Calculated properties

r2SCAN+U predicts that 3R-copper gallium oxide has an atomic volume of 11 Å^3/atom. Measurements on it find a volume of 11.32 Å³/atom (diffraction). r2SCAN+U predicts that VB2O4 [Pbcn] has a largest atomic magnetic moment of 2.27 Bohr magnetons, a spontaneous magnetization of 0.00 T and a magnetic energy difference ΔE = E_other − EFM (lowest-energy other order) of -7 meV per magnetic atom. DFT-PBEsol predicts that Zn3BeB6O13 [R3m] has a density of 4.03 g cm⁻³ and a decomposition energy (negative if stable) of 16 meV per atom. DFT (r2SCAN) gives ordered Sn0.1Ge0.4Si0.5 [I-4] (temperature: 300) a κph ∥ c (300 K, BTE, r2SCAN) of 32.28 W m⁻¹ K⁻¹. hybrid DFT (HSE06) gives LiPtO(AsO4) [P-1] a calculated Eg^dir of 1.87 eV. DFT (r2SCAN) predicts that ThCoBi [F-43m] has a bulk modulus B0 of 107 GPa. DFT (r2SCAN) predicts that wurtzite lanthanum nitride [P63mc] has an atomic volume of 22 Å^3/atom. Experiment gives LaN (Fm-3m) a volume of 18.30 Å³/atom (diffraction). DFT (r2SCAN) predicts that YPb3 [Pm-3m] has a G of 8 GPa and a Young's modulus of 23 GPa.